Simulation summary

DFT-r2SCAN run on BaIr6B4 (space group P6/mmm) finished: calculated E_gap = 0.00 eV
DFT-HSE06 run on Cu2SiO4 (space group I-42m) finished: calculated E_gap = 3.51 eV
GW (G₀W₀@r2SCAN) run on Tl(NO3)3 (space group R-3c), start: r²SCAN finished: calculated E_gap = 4.05 eV
DFT-HSE06 run on Sc2Zr4O8Se2S (space group P3m1) finished: calculated E_gap = 2.14 eV
GW (G₀W₀@HSE06) run on K2CdO(O2) (space group Cc) finished: calculated E_gap = 4.42 eV
DFT-r2SCAN run on V4Co2AlB12 (space group Immm) finished: calculated E_gap = 0.00 eV
r2SCAN+U run on Cu2Co3O4 (space group Pc) finished: calculated E_gap = 0.10 eV
DFT-r2SCAN run on Fe3Rh4 (space group C2/m) finished: calculated E_gap = 0.00 eV
DFT-r2SCAN run on BePdF6 (space group P21/c) finished: calculated E_gap = 1.77 eV
DFT-HSE06 run on Zn2SeS (space group Pca21) finished: calculated E_gap = 2.94 eV
DFT-HSE06 run on KYS2 (space group I41/amd) finished: calculated E_gap = 3.01 eV [experiment: KYS2 (R-3m): band gap 4.01 eV (doped, band edge in photoluminescence excitation)]
r2SCAN+U run on Ti2RuO6 (space group P21/c) finished: calculated E_gap = 0.35 eV